First-principles data

Ni4Eu9Mg5 (P4/mmm)
functional: PBE+U
maximum local spin moment: 6.820 μ_B

Cu2ZnSnS4 (I-42m)
functional: PBE
E − E(Pmn21): -6.44 meV/atom

MgSO4 (Cmcm), uniaxial strain ε = -1.5% along [010]
functional: r2SCAN
average electron effective mass: 0.49 m₀

TiMnSrSe4 (Imma), (001) biaxial strain, ε = -1.5%
functional: PBEsol
V/N: 24.6 Å3/atom

vacancy-ordered double perovskite Cs2SnCl6 (Fm-3m), -1% biaxial strain in the (110) plane
functional: PBE
remark: doubtful
hole conductivity effective mass (directional harmonic mean): 2.188 m₀

α-Ti (P63/mmc)
functional: PBE
remark: without LO-TO splitting
top zone-centre optical mode: 179 cm^-1

BiPdLaSb (P4/nmm), using the LaAgBiSb cell parameters
functional: PBE
remark: without LO-TO splitting
top zone-centre optical mode: 155 cm^-1

SnO2 (P6_222)
functional: CHGNet 0.3.0 (machine-learned potential)
V/N: 23.0 Å3/atom
experiment: SnO2 (P42/mnm): volume 11.92 Å³/atom (diffraction)

VAgKF6 (F-43m)
functional: PBE
ΔHf: -2.47 eV per atom

Al2B3N4As (Cm)
functional: PBEsol
a: 9.182 angstrom
lattice constant b: 2.898 angstrom
lattice parameter c: 7.397 angstrom
density ρ: 4.015 g/cm3
mean nearest-neighbour distance: 1.668 angstrom
interaxial angle β in the conventional cell: 114.0 °

GaAu2 (I4/mmm)
functional: rev-vdW-DF2
lowest Γ-point phonon frequency excluding acoustic modes (imaginary reported as negative): 83.96 cm^-1

WSe3 (P4/ncc)
functional: r2SCAN
remark: doubtful: it includes the strain energy of another functional's geometry
ΔHf: -0.14 eV per atom

Al2Ga2GeO8 (Cm)
functional: PBE
average electron effective mass: 0.32 m₀

Li2TeO3 (C2/c), (001) biaxial strain, ε = -1.2%
functional: PBE+D3(BJ)
calculated band-gap energy: 3.28 eV

TaWCrP3 (P3m1)
functional: PBE
calculated band-gap energy: 0.00 eV

Ba3B2N4 (P2_12_12_1), (001) biaxial strain, ε = +0.8%
functional: PBEsol
total energy per atom referenced to zero strain: 0.665 meV/atom
average in-plane stress (tensile positive): 0.699 GPa

Ti2CS2 (I4/mmm), at a pressure of 8 GPa
functional: PBE+D3(BJ)
V/N: 14.6 Å3/atom

β-tin-type InSb (I-4m2), (001) biaxial strain, ε = -1%
functional: LDA
near-Fermi-level density of states (DOS, window half-width ≈ 0.2 eV): 0.412 states/eV per atom
mean Fermi speed: 11.67 10⁵ m/s

alumotantite (TaAlO4)
functional: PBEsol
maximum first-shell Ta–neighbour separation r_max: 2.077 angstrom

ScZn2Ge2 (I4/mmm)
functional: r2SCAN
V/N: 17.5 Å3/atom

MoTa2ZrSi8 (C222)
functional: PET-OMAD-S (machine-learned potential)
remark: without LO-TO splitting
top zone-centre optical mode: 406 cm^-1

η-Cu2In (P63/mmc)
functional: r2SCAN
V/N: 14.9 Å3/atom

InAlSe3 (C2/m)
functional: MACE-MPA-0 (machine-learned potential)
remark: without LO-TO splitting
top zone-centre optical mode: 260 cm^-1

SnTiS4 (Imma), uniaxial strain ε = +1% along [001]
functional: PBEsol
calculated band-gap energy: 0.00 eV

TaWMo2N2 (P21/m)
functional: SevenNet-0 (machine-learned potential)
V/N: 12.4 Å3/atom

TiSeTe (P-6m2), using the MoSeTe cell parameters
functional: PW91
near-Fermi-level density of states (DOS, window half-width ≈ 0.2 eV): 0.706 states/eV per atom

SnSi2 (I-4m2), (110) biaxial strain, ε = -1.6%
functional: r2SCAN
total energy per atom referenced to zero strain: 5.346 meV/atom
average in-plane stress (tensile positive): -2.209 GPa

AlB3N3P (Cm), +2% biaxial strain in the (001) plane
functional: HSE06@PBE
calculated smallest valence-to-conduction band gap at the same k-point: 2.352 eV

Si2GeO6 (C222), +2% (010) biaxial strain, out-of-plane dimension fixed
functional: rigid-ion Morse (force field)
total energy per atom referenced to zero strain: 10.52 meV/atom
average in-plane stress (tensile positive): 5.463 GPa

Hf3Co3GeSi2 (P-6), +6.75% shear strain between [11-20] and [0001]
functional: LDA
near-Fermi-level density of states (DOS, window half-width ≈ 0.2 eV): 0.678 states/eV per atom
maximum local spin moment: 0.000 μ_B

BiNaO2 (C2/c)
functional: PET-OMAD-S (machine-learned potential)
lowest Γ-point phonon frequency excluding acoustic modes (imaginary reported as negative): 70.78 cm^-1

TaFeBa2O6 (P4/mmm)
functional: PBEsol
remark: not the ground state
magnetization M: 0.39 μB/atom